[DFT (r2SCAN)] Mn2 Ni1 Pt1 Sb2 in R3m, No. 160, (112̄0) face: surface energy = 1.19 J m-2
[hybrid DFT (HSE06)] tetragonal Ruddlesden-Popper Sr3Hf2O7 in I4/mmm: theoretical smallest direct band-gap energy E_g,dir = 5.48 eV
[DFT (r2SCAN)] In3 Na3 O8 Pd1 in R3̄m, No. 166, (011̄5) face (remark: may be polar): surface energy = 1.04 J m-2
[DFT (r2SCAN)] holmium arsenide in Fm3̄m, No. 225, (100) face: surface energy = 0.77 J m-2
[r2SCAN+rVV10] ordered AlSn₀.₅Ge₀.₅S₃ in Fdd2, No. 43: ρ_calc = 3.10 g/cm³, energy above the convex hull of competing phases = 47 meV/atom, cohesive energy = 4.16 eV atom⁻¹
[DFT (r2SCAN)] Be2C in Fm-3m: ρ_calc = 2.47 g/cm³, energy above the convex hull of competing phases = -289 meV/atom, cohesive energy = 5.36 eV atom⁻¹; vs lab value: density 2.44 g/cm³ (ceramic, true specific gravity), cohesive energy 5.12 eV per atom (cubic, atomization energy from thermochemical data at 298 K)
[hybrid DFT (HSE06)] Mg3Se2S in P-3m1: theoretical smallest direct band-gap energy E_g,dir = 3.71 eV
[DFT (r2SCAN)] CsCl-type MgRh: mean atomic volume = 14.8 A^3/atom; vs lab value: volume 14.88 Å³/atom (diffraction)
[DFT (r2SCAN)] La4In in I4/m, (121) surface: surface energy = 0.75 J m-2
[DFT (r2SCAN)] Bi1 Cu3 Mn4 O12 in Im3̄, No. 204: largest local moment = 2.73 Bohr magnetons, μ_0M_s = 0.60 T, magnitude of the spin polarisation P at the Fermi energy = 100 %, E(lowest non-FM order) − E(FM) = -74 meV per magnetic atom
[DFT (r2SCAN)] C3 Tb2 W2 in C2/m, No. 12, (101̄) face: E_vac − E_F = 4.16 eV
[hybrid DFT (HSE06)] S2 Sb2 Te1 in C2/m, No. 12: theoretical energy gap = 1.47 eV
[AFQMC on cohesion (against r2SCAN)] F6 Pb1 Zn2 in P3̄1m, No. 162: auxiliary-field quantum Monte Carlo correction to the cohesive energy = 0.01 eV atom⁻¹
[DFT (r2SCAN)] inverse perovskite Sc₃AlN: bulk elastic modulus = 116 GPa
[DFT (r2SCAN)] As2 Ba1 O8 Sr2 in R3̄m, No. 166: ρ_calc = 5.23 g/cm³, energy above the convex hull of competing phases = 10 meV/atom, cohesive energy = 5.13 eV atom⁻¹
[DFT (r2SCAN)] ordered Hf₀.₈₇₅Zr₀.₁₂₅O₂ in P1̄, No. 2, (113̄) face: surface energy = 1.24 J m-2